Measurements on Eu3S4 (I-43d) find a volume of 20.52 Å³/atom (diffraction). vdW-DF-cx gives cubic trieuropium tetrasulfide (I$\bar{4}$3d, No. 220) a volume of 21 Å³ per atom. Experiment gives Nb3Pb (Pm-3n) a volume of 18.30 Å³/atom (diffraction). BEEF-vdW gives A15 Nb3Pb (Pm-3n) a volume of 20 Å³ per atom. In experiments on BaTiSi3O9 (P-6c2), the volume is 13.31 Å³/atom (diffraction). vdW-DF3-opt2 predicts that benitoite-type BaTiSi$_3$O$_9$ has a volume of 13 Å³ per atom. Measurements on NbAu2 (P6/mmm) find a volume of 16.89 Å³/atom (diffraction). OFR2 gives hexagonal NbAu$_2$ (P6/mmm, No. 191) a volume of 17 Å³ per atom. Measurements on Mn2B (I4/mcm) find a volume of 9.29 Å³/atom (diffraction). r2SCAN+D4 gives tetragonal dimanganese boride (I4/mcm, No. 140) a volume of 9 Å³ per atom. In the lab, ScN (Fm-3m) shows a volume of 11.39 Å³/atom (diffraction). PBE0 gives rock-salt scandium mononitride (Fm$\bar{3}$m, No. 225) a volume of 11 Å³ per atom. As measured, CuHg(SeO3)2 (P21/c) has a volume of 14.51 Å³/atom (293 K, diffraction). PBEsol predicts that monoclinic CuHg(SeO$_3$)$_2$ (P2$_1$/c, No. 14) has a volume of 15 Å³ per atom. In the lab, GeS2 (P21/c) shows a volume of 25.78 Å³/atom (diffraction). AM05 predicts that beta-GeS2 (P21/c) (remark: it relaxed far from the starting structure) has a volume of 41 Å³ per atom.